Within PBEsol, Ti$_{5}$Zr (P$\bar{6}$m2) (under an applied pressure of 10 GPa) is found to have a change in volume of -7.346 %.
Within PBE, In$_{2}$Sc$_{2}$YN$_{5}$ (R3m) is found to have a hole mass (harmonic mean over directions) of 0.428 m_e.
Within PBE, Pb$_{2}$Cs$_{2}$Br$_{3}$I$_{3}$ (Pmmm) is found to have a hole mass (harmonic mean over directions) of 0.164 m_e, a shear modulus (Hill average) of 7.46 GPa and a Young's modulus (Hill average) of 19.41 GPa.
Within PET-OMat-S (machine-learned potential), MoWGeSi$_{3}$ (Amm2) ((100) plane strained biaxially by +1%) is found to have a volume of 14.3 Å³ per atom.
Within PBEsol, HfZr3O8 (I-42m) is found to have a volume of 11.1 Å³ per atom.
Within PBE+D3(BJ), NbF5 (I4/m) is found to have a volume of 15.2 Å³ per atom. In experiments on NbF5 (C2/m), the volume is 14.72 Å³/atom (diffraction).
Within LAK, C15 Zn$_{2}$Zr is found to have a density of states within about 0.2 eV of the Fermi level of 1.171 states/eV per atom.
Within PBEsol, CuAuSb (P4/nmm) is found to have a density of states within about 0.2 eV of the Fermi level of 0.319 states/eV per atom.
Within PBE, Al$_{4}$PAsSb$_{2}$ (P1) (in the Ga$_{4}$PAsSb$_{2}$ lattice) is found to have a calculated smallest direct gap of 0.696 eV.
Within PBE+D3(BJ), PtSnSe$_{4}$ (P$\bar{3}$m1) (under uniaxial strain of +1.5% in the [11$\bar{2}$0] direction) is found to have a mean transverse strain of -0.684 %.
Within PET-OMat-S (machine-learned potential), Ag$_{3}$Fe (Pmm2) is found to have a lowest optical phonon at the zone centre (negative if imaginary) of 66.89 cm⁻¹.
Within rev-vdW-DF2, GeSnO$_{2}$ (P4/nmm) is found to have a lattice constant a of 3.730 Å, a lattice constant c of 9.278 Å, a density of 5.747 g/cm³, a mean distance to the nearest neighbour of 2.143 Å, a shortest distance from O to its first shell of neighbours of 2.118 Å and a longest distance from O to its first shell of neighbours of 2.218 Å.
Within r²SCAN, NiPt$_{2}$PdSi$_{4}$ (Pm) (under an applied pressure of 4 GPa) is found to have a lattice constant a of 5.421 Å, a lattice constant b of 3.488 Å, a lattice constant c of 5.905 Å, a density of 9.929 g/cm³, a mean distance to the nearest neighbour of 2.362 Å and a shortest distance from Pt to its first shell of neighbours of 2.395 Å.
Within PBE, AlB3N4 (P-43m) (+1.5% uniaxial strain along [111]) is found to have a lattice constant a of 3.854 Å, a density of 3.350 g/cm³, a mean distance to the nearest neighbour of 1.645 Å, a shortest distance from Al to its first shell of neighbours of 1.789 Å, a longest distance from Al to its first shell of neighbours of 1.799 Å and a mean transverse strain of -0.209 %.
wurtzite aluminium arsenide (under uniaxial strain of -1.2% in the [11$\bar{2}$0] direction) was studied in GW (G₀W₀@PBE), where its calculated band gap equals 2.21 eV. Experimentally, unstrained AlAs (F-43m) has a band gap of 2.15 eV (300 K).
ZnMgO$_{2}$ (P3m1) ((0001) plane strained biaxially by +1.2%) was studied in PBE (remark: without LO-TO splitting), where its highest zone-center phonon equals 507 cm⁻¹.
L12 trinickel silicide ((001) plane strained biaxially by +1%) was studied in AM05 (remark: without LO-TO splitting), where its highest zone-center phonon equals 337 cm⁻¹.
Within PBEsol, tetragonal RbTi<sub>2</sub>PCl<sub>6</sub> (P4/mmm) (remark: doubtful) is found to have a density of states within about 0.2 eV of the Fermi level of 0.610 states/eV per atom and a largest spin moment on one atom of 1.108 μB.
CuTa (P$\bar{6}$m2) was studied in EAM (force field), where its elastic constant C11 equals 76.17 GPa, its elastic constant C12 equals 251.6 GPa, its elastic constant C13 equals 53.84 GPa, its elastic constant C33 equals 243.9 GPa and its elastic constant C44 equals 27.84 GPa.
WNbTa$_{2}$S$_{8}$ (P2/m) was studied in PET-MAD-S 1.6 (machine-learned potential), where its lowest optical phonon at the zone centre (negative if imaginary) equals 74.57 cm⁻¹.
WCd$_{2}$ZnN$_{4}$ (Pc) ((001) plane strained biaxially by +0.75%) was studied in r²SCAN, where its lattice constant a equals 5.655 Å, its lattice constant b equals 5.928 Å, its lattice constant c equals 8.857 Å, its density equals 7.649 g/cm³, its mean distance to the nearest neighbour equals 1.994 Å and its shortest distance from W to its first shell of neighbours equals 1.869 Å.
Within CHGNet 0.3.0 (machine-learned potential), Cd3F2Br2Cl2 (Fmmm) (+0.5% uniaxial strain along [001]) is found to have an energy relative to the unstrained cell of 0.089 meV/atom and a uniaxial stress, positive in tension of 0.178 GPa.
D019 YAl3 (P63/mmc) was studied in PBEsol (remark: doubtful), where its density of states within about 0.2 eV of the Fermi level equals 0.340 states/eV per atom.
Within MACE-MPA-0 (machine-learned potential), Cu$_{2}$SiO$_{4}$ (I4$_{1}$/amd) (remark: doubtful: it relaxed to a cell whose proportions differ from the given one's by over 8%) is found to have a formation energy of -1.55 eV per atom.
Within PBE, MnYSb (Pnma) is found to have a magnetic moment of 0.99 μB per atom.
Within optB88-vdW, Zr4S5Se3 (Pm) is found to have a volume of 24.0 Å³ per atom.
Within PBE, Zn$_{3}$Ag$_{3}$Ge$_{2}$ (Pmm2) ((001) plane strained biaxially by +1.6%) is found to have a density of states within about 0.2 eV of the Fermi level of 0.363 states/eV per atom and a mean in-plane stress, positive in tension of 0.845 GPa.
Within PBE+D3(BJ), CuSr$_{2}$O$_{2}$Br$_{2}$ (I4/mmm) (under uniaxial strain of +1.5% in the [001] direction) (remark: doubtful) is found to have a uniaxial stress, positive in tension of 0.224 GPa.
Within r²SCAN, monoclinic titanium(II) oxide ((001) plane strained biaxially by +1%) is found to have an energy relative to the unstrained cell of 2.847 meV/atom and a mean in-plane stress, positive in tension of 4.269 GPa.
wurtzite magnesium telluride was studied in PBEsol, where its elastic constant C33 equals 56.20 GPa and its elastic constant C44 equals 9.81 GPa.
Within PET-MAD-S 1.6 (machine-learned potential), Ti$_{2}$CaPbO$_{6}$ (R3m) ((0001) plane strained biaxially by -3%) is found to have a volume of 11.5 Å³ per atom.
Within r²SCAN, ZrSnBa$_{2}$O$_{6}$ (P4/mmm) is found to have a volume of 14.5 Å³ per atom.